formula & symmetry & case & method & remark & result & experiment \\
\hline
niobium tungsten sulfide (NbWS$_{4}$) & P-6m2 & - & PBE+D3(BJ) & - & atomic volume 18.0 A^3/atom & - \\
Ba$_{3}$Cu$_{3}$SiGe$_{2}$ & R32 & - & SevenNet-0 (machine-learned potential) & - & bulk modulus B 41 GPa & - \\
indium mercury oxide (InHgO) & P4/mmm & fixed InNaO cell & DFT-PBEsol & - & mean distance to the closest neighbouring atom 2.271 Å; mean distance between the mercury site and the 4 closest atoms 2.367 Å & - \\
ScSbSeTe$_{2}$ & P2$_{1}$/m & - & DFT (LDA) & - & atomic volume 28.4 A^3/atom & - \\
intermetallic FeGa$_{3}$ & P4$_{2}$/mnm & biaxial ε$_{∥}$ = -1.2%, (001) plane & DFT-r2SCAN & - & average electron effective mass 0.89 m_e & - \\
titanium vanadium silicide (TiVSi$_{4}$) & Amm2 & - & PET-OMat-S (machine-learned potential) & - & formation energy -0.43 eV atom⁻¹ & - \\
gallium selenide (GaSe) & - & ultrathin sheet, uniaxially strained in-plane by -3%, normal to a shortest lattice vector & r²SCAN+D3(BJ)-ATM & - & theoretical E$_{g}$ 2.54 eV & - \\
Na2CdSe2 & Ibam & - & DFT (LDA) & doubtful: it includes the strain energy of another functional's geometry & formation energy -0.84 eV atom⁻¹ & - \\
rutile-type IrO$_{2}$ & - & - & DFT-PBE & - & theoretical E$_{g}$ 0.00 eV & band gap 0 eV (rutile, metallic, no gap) \\
Mg$_{3}$BiPAs$_{2}$ & P-6m2 & - & MACE-MPA-0 (machine-learned potential) & - & G$_{VRH}$ 10.08 GPa; isotropic Young's modulus in the Voigt–Reuss–Hill (VRH) scheme 28.01 GPa; C$_{11}$ 64.11 GPa; C$_{12}$ 52.18 GPa; C$_{13}$ 10.34 GPa; C$_{33}$ 107.6 GPa & - \\
intermetallic MnZn$_{3}$ & Pm-3m & - & DFT-PBEsol & not the ground state; doubtful: differences from other cells or methods may come from unequal k-meshes, smearings or other settings & G$_{VRH}$ 59.86 GPa; isotropic Young's modulus in the Voigt–Reuss–Hill (VRH) scheme 150.4 GPa; C$_{11}$ 154.1 GPa; C$_{12}$ 77.57 GPa; C$_{44}$ 80.83 GPa & - \\
titanium vanadium manganese boride (TiVMn$_{2}$B$_{2}$) & Fmm2 & - & SevenNet-l3i5 (machine-learned potential) & - & lowest Γ-point phonon frequency excluding acoustic modes (imaginary reported as negative) -150.3 cm⁻¹ & - \\
GaS & P-6m2 & - & PBE+D3(BJ) & without LO-TO splitting & highest-frequency Γ mode without LO–TO splitting 368 cm⁻¹ & GaS (layered hexagonal, P63/mmc): highest zone-centre phonon 359 cm⁻¹ (Raman spectroscopy) \\
ruthenium oxide (RuO$_{2}$) & I4$_{1}$/amd & - & DFT-PBE & doubtful: it includes the strain energy of another functional's geometry & energy difference ΔE vs. the rutile-type polymorph 178.5 meV per atom & - \\
GeSi$_{2}$N$_{4}$ & Imma & biaxial ε$_{∥}$ = -1.6%, (001) plane & HSE06@PBE & - & theoretical smallest valence-to-conduction band gap at the same k-point 3.228 eV & - \\
lanthanum scandium oxide (LaScO$_{3}$) & P-3m1 & - & DFT-PBEsol & - & atomic volume 13.4 A^3/atom & LaScO3 (Pnma): volume 13.31 Å³/atom (diffraction) \\